Relaxed structures from a DFT study of Fe on B's site in BN (F-43m)

They can include metastable forms, forms that only their symmetry keeps from distorting, and reference structures, such as a clean host or a free molecule. Many lattices were held, and may come from another functional.

A supercell with the defect (31 B, 1 Fe and 32 N atoms, charge -2, net moment 3 μB), relaxed in r2SCAN:
64
Lattice="0 7.2267 0 -7.2267 0 0 0 0 7.2267" pbc="T T T"
B -3.613 0 0
Fe 0 0 0
B -5.41 1.817 0.034
B -3.613 3.613 0
B 0 3.613 0
B -1.817 5.41 0.034
N -2.713 0.901 0.901
N -4.489 2.737 0.905
N -0.901 2.714 0.901
N -6.325 4.513 0.901
N -2.737 4.49 0.905
N -4.513 6.326 0.901
N -6.168 1.058 1.058
N -1.058 6.169 1.058
B -5.409 0.034 1.817
B -7.192 1.817 1.817
B -3.608 1.806 1.806
B -5.421 3.619 1.806
B -1.806 3.608 1.806
B -3.619 5.421 1.806
B -0.034 5.41 1.817
B -1.817 7.192 1.817
N -4.489 0.905 2.737
N -0.901 0.901 2.713
N -6.321 2.737 2.737
N -2.709 2.709 2.709
N -4.517 4.518 2.709
N -0.905 4.49 2.737
N -6.325 6.326 2.713
N -2.737 6.322 2.737
B -3.613 0 3.613
B 0 0 3.613
B -5.421 1.806 3.619
B -1.806 1.806 3.607
B -3.613 3.613 3.613
B 0 3.613 3.613
B -5.421 5.421 3.607
B -1.806 5.421 3.619
N -6.325 0.901 4.513
N -2.737 0.905 4.489
N -4.517 2.709 4.517
N -0.905 2.737 4.489
N -6.321 4.49 4.489
N -2.709 4.518 4.517
N -4.489 6.322 4.489
N -0.901 6.326 4.513
B -1.817 0.034 5.409
B -3.619 1.806 5.42
B -0.034 1.817 5.409
B -5.421 3.608 5.42
B -1.806 3.619 5.42
B -7.192 5.41 5.409
B -3.608 5.421 5.42
B -5.409 7.192 5.409
N -1.058 1.058 6.168
N -6.168 6.169 6.168
N -4.513 0.901 6.325
N -6.325 2.714 6.325
N -2.737 2.737 6.321
N -4.489 4.49 6.321
N -0.901 4.513 6.325
N -2.713 6.326 6.325
B -1.817 1.817 7.192
B -5.409 5.41 7.192

A supercell with the defect (107 B, 1 Fe and 108 N atoms, charge -2, net moment 3 μB), relaxed in r2SCAN:
216
Lattice="0 10.84 0 -10.84 0 0 0 0 10.84" pbc="T T T"
B -7.232 0 0
B -3.607 0 0
B -9.021 1.819 0.035
B -5.42 1.807 0
B -7.215 3.625 0.007
B 0 3.608 0
B -9.033 5.42 0
B -5.42 5.42 0
B -1.807 5.42 0
B -3.625 7.215 0.007
B 0 7.233 0
B -5.42 9.033 0
B -1.82 9.02 0.036
Fe -0.003 10.837 0.003
N -6.32 0.907 0.907
N -2.718 0.9 0.9
N -4.52 2.714 0.904
N -0.9 2.718 0.9
N -8.089 2.751 0.911
N -9.933 4.52 0.907
N -6.314 4.526 0.906
N -2.714 4.52 0.904
N -8.126 6.32 0.904
N -4.526 6.314 0.906
N -0.907 6.32 0.907
N -9.94 8.122 0.9
N -6.32 8.126 0.904
N -2.752 8.088 0.911
N -8.122 9.94 0.9
N -4.52 9.933 0.907
N -9.776 1.064 1.062
N -1.065 9.775 1.065
B -9.02 0.036 1.818
B -5.42 0 1.807
B -10.804 1.82 1.818
B -7.217 1.816 1.816
B -3.608 1.8 1.8
B -9.024 3.623 1.816
B -5.416 3.615 1.808
B -1.8 3.608 1.8
B -7.225 5.424 1.808
B -3.615 5.417 1.808
B 0 5.42 1.807
B -9.04 7.232 1.8
B -5.423 7.225 1.808
B -1.816 7.217 1.816
B -7.232 9.04 1.8
B -3.623 9.024 1.816
B -0.036 9.02 1.82
B -1.82 10.805 1.82
N -4.52 0.904 2.714
N -0.9 0.9 2.718
N -6.314 2.718 2.718
N -2.709 2.709 2.709
N -8.122 4.526 2.718
N -4.516 4.516 2.713
N -0.904 4.52 2.714
N -9.936 6.32 2.714
N -6.324 6.324 2.713
N -2.718 6.314 2.718
N -8.132 8.131 2.709
N -4.526 8.122 2.718
N -9.94 9.94 2.718
N -6.32 9.936 2.714
N -8.089 0.911 2.751
N -9.929 2.751 2.751
N -0.911 8.088 2.752
N -2.752 9.929 2.752
B -7.215 0.007 3.625
B 0 0 3.607
B -9.024 1.816 3.623
B -5.416 1.808 3.615
B -1.8 1.8 3.608
B -10.833 3.625 3.625
B -7.223 3.617 3.617
B -3.61 3.61 3.61
B -9.032 5.424 3.615
B -5.42 5.42 3.614
B -1.808 5.417 3.615
B -7.23 7.23 3.61
B -3.617 7.223 3.617
B -0.007 7.215 3.625
B -9.04 9.04 3.608
B -5.423 9.032 3.615
B -1.816 9.024 3.623
B -3.625 10.833 3.625
N -9.934 0.906 4.52
N -6.314 0.906 4.526
N -2.714 0.904 4.52
N -8.122 2.718 4.526
N -4.516 2.713 4.516
N -0.904 2.714 4.52
N -9.935 4.526 4.526
N -6.321 4.519 4.519
N -2.713 4.516 4.516
N -8.127 6.324 4.516
N -4.519 6.321 4.519
N -0.906 6.314 4.526
N -9.936 8.126 4.52
N -6.324 8.127 4.516
N -2.718 8.122 4.526
N -8.126 9.936 4.52
N -4.526 9.934 4.526
N -0.907 9.933 4.52
B -9.033 0 5.42
B -5.42 0 5.42
B -1.807 0 5.42
B -7.225 1.808 5.423
B -3.615 1.808 5.416
B 0 1.807 5.42
B -9.032 3.615 5.423
B -5.42 3.614 5.42
B -1.808 3.615 5.416
B -7.226 5.42 5.42
B -3.614 5.42 5.42
B 0 5.42 5.42
B -9.032 7.225 5.416
B -5.42 7.226 5.42
B -1.808 7.225 5.423
B -7.225 9.032 5.416
B -3.615 9.032 5.423
B 0 9.033 5.42
N -8.126 0.904 6.32
N -4.526 0.906 6.314
N -0.907 0.907 6.32
N -9.936 2.714 6.32
N -6.324 2.713 6.324
N -2.718 2.718 6.314
N -8.127 4.516 6.324
N -4.519 4.519 6.321
N -0.906 4.526 6.314
N -9.935 6.314 6.314
N -6.321 6.321 6.321
N -2.713 6.324 6.324
N -8.122 8.122 6.314
N -4.516 8.127 6.324
N -0.904 8.126 6.32
N -9.933 9.933 6.32
N -6.314 9.934 6.314
N -2.714 9.936 6.32
B -3.625 0.007 7.215
B 0 0 7.232
B -9.04 1.8 7.232
B -5.423 1.808 7.225
B -1.816 1.816 7.217
B -7.23 3.61 7.23
B -3.617 3.617 7.223
B -0.007 3.625 7.215
B -9.032 5.417 7.225
B -5.42 5.42 7.226
B -1.808 5.424 7.225
B -10.833 7.215 7.215
B -7.223 7.223 7.223
B -3.61 7.23 7.23
B -9.024 9.024 7.217
B -5.416 9.032 7.225
B -1.8 9.04 7.232
B -7.215 10.833 7.215
N -9.94 0.9 8.122
N -6.32 0.904 8.126
N -2.751 0.911 8.089
N -8.132 2.708 8.132
N -4.526 2.718 8.122
N -0.911 2.751 8.089
N -9.936 4.52 8.126
N -6.324 4.516 8.127
N -2.718 4.526 8.122
N -8.122 6.314 8.122
N -4.516 6.324 8.127
N -0.904 6.32 8.126
N -9.929 8.089 8.089
N -6.314 8.122 8.122
N -2.709 8.131 8.132
N -8.089 9.929 8.089
N -4.52 9.936 8.126
N -0.9 9.94 8.122
B -5.42 0 9.033
B -1.818 0.036 9.02
B -7.232 1.8 9.04
B -3.623 1.816 9.024
B -0.035 1.819 9.021
B -9.04 3.608 9.04
B -5.423 3.615 9.032
B -1.816 3.623 9.024
B -7.225 5.417 9.032
B -3.615 5.424 9.032
B 0 5.42 9.033
B -9.024 7.217 9.024
B -5.416 7.225 9.032
B -1.8 7.232 9.04
B -10.804 9.022 9.02
B -7.217 9.024 9.024
B -3.608 9.04 9.04
B -9.021 10.805 9.021
N -1.062 1.064 9.776
N -9.776 9.778 9.776
N -8.122 0.9 9.94
N -4.52 0.906 9.934
N -9.94 2.718 9.94
N -6.32 2.714 9.936
N -2.751 2.751 9.929
N -8.126 4.52 9.936
N -4.526 4.526 9.935
N -0.907 4.52 9.933
N -9.934 6.32 9.934
N -6.314 6.314 9.935
N -2.714 6.32 9.936
N -8.089 8.089 9.929
N -4.52 8.126 9.936
N -0.9 8.122 9.94
N -6.32 9.933 9.933
N -2.718 9.94 9.94
B -1.818 1.82 10.804
B -3.625 3.625 10.833
B -7.215 7.215 10.833
B -9.02 9.022 10.804

A supercell with the defect (31 B, 1 Fe and 32 N atoms, charge -2, net moment 3 μB), relaxed in HSE06 with r2SCAN's correction to the forces for the k-mesh:
64
Lattice="0 7.1949 0 -7.1949 0 0 0 0 7.1949" pbc="T T T"
B -5.383 1.812 0.033
B -1.81 5.385 0.033
N -2.702 0.896 0.898
N -4.47 2.725 0.902
N -0.898 2.7 0.898
N -6.299 4.493 0.898
N -2.726 4.468 0.902
N -4.495 6.296 0.898
N -6.138 1.057 1.06
N -1.058 6.137 1.058
B -5.383 0.035 1.811
B -7.16 1.812 1.811
B -3.591 1.799 1.797
B -5.396 3.604 1.797
B -1.797 3.593 1.797
B -3.602 5.398 1.797
B -0.033 5.385 1.81
B -1.81 7.162 1.81
N -4.47 0.9 2.727
N -0.898 0.896 2.702
N -6.295 2.725 2.727
N -2.698 2.696 2.698
N -4.499 4.497 2.698
N -0.902 4.468 2.726
N -6.299 6.297 2.702
N -2.726 6.293 2.726
B -7.194 0.001 3.597
B -3.596 0.001 3.596
B -5.396 1.799 3.602
B -1.797 1.799 3.591
B -7.194 3.599 3.596
B -3.597 3.598 3.597
B -5.396 5.398 3.591
B -1.797 5.398 3.602
N -6.299 0.896 4.494
N -2.727 0.9 4.47
N -4.498 2.696 4.498
N -0.902 2.725 4.47
N -6.295 4.468 4.47
N -2.698 4.497 4.499
N -4.47 6.293 4.47
N -0.898 6.296 4.495
B -1.811 0.035 5.383
B -3.602 1.799 5.396
B -0.033 1.812 5.383
B -5.396 3.593 5.396
B -1.797 3.604 5.396
B -7.16 5.384 5.383
B -3.591 5.397 5.396
B -5.383 7.162 5.383
N -1.06 1.057 6.138
N -6.138 6.135 6.138
N -4.495 0.896 6.298
N -6.299 2.7 6.299
N -2.727 2.725 6.295
N -4.47 4.468 6.295
N -0.898 4.493 6.299
N -2.702 6.297 6.299
Fe -7.192 0.003 7.192
B -3.597 0.001 7.194
B -1.811 1.812 7.16
B -7.194 3.598 7.194
B -3.596 3.598 7.194
B -5.383 5.384 7.16

A supercell with the defect (31 B, 1 Fe and 32 N atoms, charge -2, net moment 3 μB), relaxed in PBEsol with r2SCAN's correction to the forces for the k-mesh:
64
Lattice="0 7.2134 0 -7.2134 0 0 0 0 7.2134" pbc="T T T"
B -5.399 1.815 0.027
B -3.606 3.608 -0.001
B -1.813 5.401 0.027
Fe -0.003 7.21 0.003
N -2.71 0.899 0.901
N -4.484 2.73 0.904
N -0.901 2.708 0.901
N -6.314 4.504 0.901
N -2.732 4.481 0.904
N -4.505 6.312 0.901
N -6.164 1.05 1.049
N -1.054 6.16 1.054
B -5.399 0.029 1.811
B -7.184 1.814 1.811
B -3.602 1.804 1.801
B -5.41 3.612 1.801
B -1.801 3.603 1.801
B -3.61 5.412 1.801
B -0.027 5.401 1.813
B -1.813 7.186 1.813
N -4.484 0.902 2.731
N -0.901 0.899 2.71
N -6.311 2.729 2.731
N -2.705 2.703 2.705
N -4.51 4.508 2.705
N -0.904 4.481 2.732
N -6.314 6.312 2.71
N -2.732 6.309 2.732
B -7.212 0.001 3.605
B -3.606 0.001 3.606
B -5.41 1.804 3.609
B -1.801 1.804 3.602
B -3.606 3.608 3.606
B 0.001 3.608 3.606
B -5.41 5.412 3.602
B -1.801 5.412 3.61
N -6.314 0.899 4.506
N -2.731 0.902 4.484
N -4.51 2.703 4.51
N -0.904 2.73 4.484
N -6.311 4.482 4.484
N -2.705 4.508 4.51
N -4.484 6.309 4.484
N -0.901 6.312 4.505
B -1.811 0.029 5.399
B -3.609 1.804 5.41
B -0.027 1.815 5.399
B -5.41 3.604 5.41
B -1.801 3.612 5.41
B -7.184 5.402 5.399
B -3.602 5.412 5.41
B -5.399 7.187 5.399
N -1.049 1.05 6.164
N -6.164 6.164 6.164
N -4.506 0.899 6.314
N -6.314 2.708 6.314
N -2.731 2.729 6.311
N -4.484 4.482 6.311
N -0.901 4.504 6.314
N -2.71 6.312 6.314
B -3.605 0.001 7.212
B -1.811 1.814 7.184
B -7.212 3.608 7.212
B -5.399 5.402 7.184
